First-principles data

Tl3NbSe4 (space group I-43m) was studied in DFT-HSE06, where its computed Eg equals 2.61 eV.
AlPS4 (space group No. 112) was studied in DFT-HSE06, where its computed Eg equals 3.30 eV.
Re4Pt3 (space group No. 123) was studied in DFT-r2SCAN, where its computed Eg equals 0.00 eV.
Within DFT-HSE06, Cs2TiF6 (space group No. 225) is found to have a computed Eg of 7.34 eV.
Within DFT-HSE06, Ag2WO4 (space group P31m) is found to have a computed Eg of 2.70 eV. In experiments on Ag2WO4 (β), the optical gap is 2.93 eV (powder, UV-vis diffuse reflectance).
Within DFT-PBEsol, Li2Sb (space group No. 189) is found to have a computed Eg of 0.00 eV.
Within DFT-HSE06, Na2C2O4 (space group No. 14) is found to have a computed Eg of 5.19 eV.
TlAsF6 (space group No. 148) was studied in DFT-HSE06, where its computed Eg equals 6.25 eV.
Within DFT-PBEsol, Nb2SiB2 (space group No. 127) is found to have a computed Eg of 0.00 eV.
NbRh2B2 (space group No. 144) was studied in DFT-r2SCAN, where its computed Eg equals 0.00 eV.
Within GW (G₀W₀@r²SCAN), LiBO2 (space group I-42d) is found to have a computed Eg of 10.83 eV. Measurements on LiBO2 (P21/c) find an optical gap of 7.56 eV (vacuum-UV transmission cutoff).
Within DFT-HSE06, CuAlGeSiAs4 (space group No. 82) is found to have a computed Eg of 0.97 eV.
Within DFT-r2SCAN, Li2SnSb (space group No. 225) is found to have a computed Eg of 0.00 eV.
NbOCl3·H2O (space group No. 11) was studied in DFT-HSE06, where its computed Eg equals 4.20 eV.
Bi(HF2)3 (space group Pm-3) was studied in an optimally tuned hybrid with spin-orbit coupling, where its computed Eg equals 7.46 eV.
K2Au3TlSb2 (space group No. 160) was studied in DFT-PBEsol, where its computed Eg equals 0.56 eV.
spinel MgIn2Se4 was studied in DFT-r2SCAN, where its computed Eg equals 1.47 eV.
KInWO4 (space group No. 12) was studied in DFT-HSE06, where its computed Eg equals 3.60 eV.
Within DFT-HSE06, LuHSe (space group No. 187) is found to have a computed Eg of 2.16 eV.
ScZrRh5P2 (space group P4/mmm) was studied in DFT-PBEsol, where its computed Eg equals 0.00 eV.
Within DFT-HSE06, Ba2SrTaO5(OH) (space group No. 1) is found to have a computed Eg of 5.58 eV.
Within DFT-HSE06, BaHI (space group No. 129) is found to have a computed Eg of 3.56 eV.
AgSbI4 (space group No. 74) was studied in DFT-HSE06, where its computed Eg equals 1.74 eV.
Within DFT-HSE06, PbBi2S4 (space group No. 166) is found to have a computed Eg of 1.34 eV.
Cs2LaI3Br2 (space group No. 63) was studied in DFT-r2SCAN, where its computed Eg equals 2.63 eV.
WOBr3 (space group No. 12) was studied in DFT-HSE06, where its computed Eg equals 1.01 eV.
ZnC2PH6Cl (space group No. 14) was studied in DD-r²SCANH with spin-orbit coupling, where its computed Eg equals 5.62 eV.
Cs2PdI4 (space group No. 71) was studied in r²SCAN+rVV10, where its computed Eg equals 1.42 eV.
Lu2(NO2)Cl5 (space group No. 8) was studied in DFT-HSE06, where its computed Eg equals 4.34 eV.
Within DFT-HSE06, K2TeI2Cl4 (space group No. 87) is found to have a computed Eg of 2.45 eV.
BaHgOTe (space group No. 36) was studied in G0W0 with spin-orbit coupling, where its computed Eg equals 1.62 eV.
Within DFT-r2SCAN, KVW3O12 (space group No. 1) (NSP calculation) is found to have a computed Eg of 3.01 eV.